Simulation summary

PET-OMat-S (machine-learned potential) run on Ge₃Si₅ in Cm, No. 8 finished: volume per atom = 21.5 Å^3/atom
GGA-PBE run on B₃AlN₂P₂ in P3m1, No. 156 finished: volume per atom = 10.3 Å^3/atom
r²SCAN run on cubic perovskite TiSrO₃, -1% axial strain in the [001] direction finished: volume per atom = 11.9 Å^3/atom [measured: unstrained TiSrO3 (Pm-3m): volume = 11.85 Å³/atom (diffraction)]
LDA run on fluorite CdF₂ in Fm3̄m, No. 225 finished: volume per atom = 12.4 Å^3/atom [measured: volume = 13.03 Å³/atom (diffraction)]
rev-vdW-DF2 run on InB₂N₂As in P3m1, No. 156 finished: volume per atom = 10.9 Å^3/atom
PET-OMAD-S (machine-learned potential) run on In₄PAs₃ in R3m, No. 160, pressure: 1 GPa finished: volume per atom = 27.1 Å^3/atom
CHGNet 0.3.0 (machine-learned potential) run on rock-salt NbC in Fm-3m, at 4.5 GPa finished: volume per atom = 11.3 Å^3/atom [measured: NbC (Fm-3m) at ambient pressure: volume = 11.16 Å³/atom (diffraction)]
GGA-PBEsol run on CoFeLa₂O₆ in P1̄, No. 2 finished: volume per atom = 11.2 Å^3/atom
PBE+D3 run on tetragonal SnK₂Br₆ finished: volume per atom = 33.8 Å^3/atom
rigid-ion Morse (force field) run on Li₂Ge₂O₅ in Ccc2, No. 37 finished: volume per atom = 13.2 Å^3/atom
MACE-MPA-0 (machine-learned potential) run on AlB3As4 in P-43m, -1.5% biaxial strain in the (001) plane finished: volume per atom = 15.8 Å^3/atom
GGA-PBEsol run on PdCo₃ in R3̄m, No. 166, biaxially strained by -2% in the (0001) plane finished: volume per atom = 11.3 Å^3/atom
LDA run on cubic TiCaO₃, pressure: 3 GPa finished: volume per atom = 10.9 Å^3/atom [measured: TiCaO3 (Pnma) at ambient pressure: volume = 11.18 Å³/atom (diffraction)]
PET-OMAD-S (machine-learned potential) run on NbTaN₂ in Pm, No. 6, biaxially strained by -2% in the (001) plane finished: volume per atom = 10.4 Å^3/atom
r²SCAN run on LuF₃ in P3̄m1, No. 164, -2.4% axial strain in the [0001] direction finished: volume per atom = 13.6 Å^3/atom
SevenNet-0 (machine-learned potential) run on VWGe2Si2 in P4/mmm, +1% biaxial strain in the (001) plane finished: volume per atom = 14.3 Å^3/atom
PET-OMat-S (machine-learned potential) run on β1-ZnNi, +3% axial strain in the [100] direction finished: volume per atom = 12.1 Å^3/atom [measured: unstrained ZnNi (P4/mmm): volume = 12.19 Å³/atom (diffraction)]
LDA run on Ru₃WO₈ in Pmmm, No. 47, biaxially strained by -0.5% in the (001) plane finished: volume per atom = 10.3 Å^3/atom
GGA-PBE run on cubic perovskite LaScO₃ in Pm3̄m, No. 221 finished: volume per atom = 13.5 Å^3/atom [measured: LaScO3 (Pnma): volume = 13.31 Å³/atom (diffraction)]
GGA-PBE run on CdBi₂O₄ in I4/mmm, No. 139, pressure: 4 GPa finished: volume per atom = 15.1 Å^3/atom [measured: CdBi2O4 (I41/amd) at ambient pressure: volume = 17.49 Å³/atom (293 K, diffraction)]
SevenNet-0 (machine-learned potential) run on Co₂CrTiSb₂ in R3m, No. 160, +1% axial strain in the [112̄0] direction finished: volume per atom = 17.1 Å^3/atom
GGA-PBEsol run on CdCa₅O₆ in Cm, No. 8, -1.5% axial strain in the [100] direction finished: volume per atom = 15.8 Å^3/atom
MACE-MPA-0 (machine-learned potential) run on Co₂RuTa in P4/mmm, No. 123 finished: volume per atom = 13.1 Å^3/atom
GGA-PBEsol run on 8H-ZnS, biaxially strained by +0.5% in the (101̄0) plane finished: volume per atom = 19.3 Å^3/atom [measured: unstrained ZnS (8-layer polytype, P63mc): volume = 19.71 Å³/atom (diffraction)]